{"formula": "tetragonal spinel ZnV2O4", "xc": "HSE06 hybrid DFT", "electronic DOS in a window of about ±0.4 eV centered on the Fermi energy [states/eV per atom]": 0.001, "maximum site-projected spin moment [Bohr magnetons]": 1.621, "experimental value": "ordered moment 0.65 μB (for V, 1.8 K, neutron powder diffraction)"}
{"formula": "Hf2VC3", "sg": "P-3m1", "xc": "DFT-LDA", "remark": "doubtful: it includes the strain energy of another functional's geometry", "ΔEf [eV/atom]": -0.77}
{"formula": "EuIn4", "sg": "C2/m", "xc": "HSE06 hybrid DFT", "magnetic moment [μB/atom]": 1.42}
{"formula": "Ti4Nb4Si5Ge3", "sg": "Pm", "xc": "r²SCAN+SOC", "electronic DOS in a window of about ±0.4 eV centered on the Fermi energy [states/eV per atom]": 0.495}
{"formula": "NaBGeO4", "sg": "I-4", "xc": "DFT (PBEsol)", "conduction-band effective mass [mₑ]": 0.52}
{"formula": "CsAcSSe", "sg": "R3m", "case": "(11-20) surface, 4.5 Å film", "xc": "HSE06 hybrid DFT", "mean NN distance [Å]": 2.979, "distance between the top and bottom atomic planes of the slab [Å]": 3.037, "smallest interatomic separation [Å]": 2.799}
{"formula": "ZnSnPBi", "sg": "Cc", "xc": "DFT (PBEsol)", "cell volume per atom [Å^3/atom]": 27.4}
{"formula": "FeCo4Ni", "sg": "P3m1", "xc": "HSE12", "calculated band-gap energy [eV]": 0.00}
{"formula": "YZrHCl", "sg": "R3m", "case": "(11-20) face, slab thickness = 3.5 Å", "xc": "r2SCAN meta-GGA", "electronic DOS in a window of about ±0.2 eV centered on the Fermi energy [states/eV per atom]": 0.874}
{"formula": "In5N2AsSb2", "sg": "Cm", "case": "(010) face, slab thickness = 4.0 Å", "xc": "r2SCAN meta-GGA", "surface energy [J m⁻²]": 0.36}
{"formula": "Sc6Co3AsP2", "sg": "C2", "xc": "BLYP", "remark": "doubtful: it includes the strain energy of another functional's geometry", "mixing energy relative to Sc2CoAs and Sc2CoP in the Amm2 structure [meV/atom]": 3.015}
{"formula": "lead(II) oxide", "sg": "Pnma", "xc": "vdW-DF", "remark": "doubtful", "conduction-band effective mass [mₑ]": 0.32}